DFT results

* MgSn2HgTe4 (space group P2/m): DFT-PBEsol lattice parameter a 7.498 Å, cell parameter along the b axis 4.318 Å, c 7.592 Å, density 7.018 g/cm3, avg. NN distance r_NN 3.019 Å, cell angle beta (conventional cell) 110.6 deg
* HfZrTi₂As₂ (space group I4mm), 2.5 GPa: MACE-MPA-0 (machine-learned potential) lowest zone-center optical phonon frequency (negative if imaginary) 101.1 cm-1
* YHf₂NbO₈ (space group I4̄), using the ScHf₂NbO₈ cell parameters: TPSSh calculated band gap 4.54 eV
* α-AgGaO2 (space group R-3m), +3% uniaxial strain along [1-100]: DFT-PBEsol atomic volume 12.1 Å³/atom [experiment: unstrained AgGaO2 (Pna21): volume = 13.59 Å³/atom (293 K, diffraction)]
* Ba₅CaGa₂O₂ (space group I4/mmm): vdW-DF3-opt1 DOS within ~0.4 eV of E_F 0.703 states/eV per atom
* SnHgS₂ (space group P3m1): evGW0@r2SCAN calculated band gap 1.22 eV
* SnI₂ (space group P3m1), +1.12% [0001]/[11̄00] shear strain: DFT (LDA) calculated lowest direct bandgap 1.604 eV [experiment: SnI2 (layered 2H-PbI2 type (1T) monolayer, P-3m1): band gap = 2.94 eV (monolayer, film, scanning tunnelling spectroscopy)]
* wurtzite MgSe (space group P6₃mc): DFT-PBEsol bulk modulus B 48 GPa [experiment: MgSe (Fm-3m): bulk modulus = 62.8 GPa (powder, energy-dispersive X-ray diffraction under pressure)]
* ordered Zn₀.₇₅Hg₀.₂₅S (space group Cmmm): DFT-r2SCAN DOS within ~0.2 eV of E_F 0.076 states/eV per atom
* Mo₂IrRh (space group P4/mmm), +2.4% isotropic strain within the (001) plane: MS2 atomic volume 14.9 Å³/atom
* Hf₂Sn (space group Cmmm): DFT (LDA) (remark: doubtful: it includes the strain energy of another functional's geometry) E_f -0.37 eV per atom
* MnSiAl (space group P4₂/mmc): SevenNet-l3i5 (machine-learned potential) G_Hill 47.81 GPa, E_VRH 130.0 GPa, elastic stiffness constant C11 278.4 GPa, elastic stiffness constant C12 54.91 GPa, elastic stiffness constant C13 121.0 GPa, elastic stiffness constant C33 241.1 GPa
* Mg3CdSTe3 (space group R3m): DFT-PBEsol bulk modulus B 41 GPa
* Pb5Ge3Si2 (space group R3m), on the lattice of Sn5Ge3Si2: DFT-r2SCAN (remark: doubtful) DOS within ~0.2 eV of E_F 0.382 states/eV per atom
* InAl₃P₃Sb (space group Pmm2), -3% isotropic strain within the (001) plane: DFT-r2SCAN strain energy 16.07 meV atom⁻¹, ⟨σ_∥⟩ (tension positive) -3.723 GPa
* K₂AgRhH₆ (space group P3̄m1), using the Rb₂AgRhH₆ cell parameters: DFT-r2SCAN (remark: without LO-TO splitting) top zone-centre optical mode 1825 cm-1
* In₂Ga₅Sb₇ (space group I4̄m2): PET-OMAD-S (machine-learned potential) E_f -0.10 eV per atom
* AgInTe2 (space group R3m): HSE03 atomic volume 34.5 Å³/atom [experiment: AgInTe2 (I-42d): volume = 33.02 Å³/atom (diffraction)]
* Ba₂SrAs₂ (space group P3̄m1), +0.75% isotropic strain within the (0001) plane: DFT (LDA) calculated band gap 0.15 eV
* AlPOS3 (space group P1): B3PW91 atomic volume 21.6 Å³/atom
* Cu₂ZnTiS₄ (space group I4̄2m): AM05 (remark: without LO-TO splitting) top zone-centre optical mode 413 cm-1
* zinc-blende BeSe (space group F4̄3m): PBEsol+D3(BJ) atomic volume 16.3 Å³/atom
* defect chalcopyrite ZnGa2Se4 (space group I-4): PET-OMAD-S (machine-learned potential) elastic stiffness constant C44 37.31 GPa, maximum phonon frequency at Γ (simulation cell) 253.3 cm-1, VRH Poisson's ratio 0.230, polycrystalline P-wave velocity 3.823 km s⁻¹, polycrystalline transverse sound velocity 2.265 km s⁻¹, θ_D from the mean sound velocity 260.7 K
* Ag₃TaSSe₃ (space group R3m), -0.75% isotropic strain within the (0001) plane: DFT-r2SCAN atomic volume 29.4 Å³/atom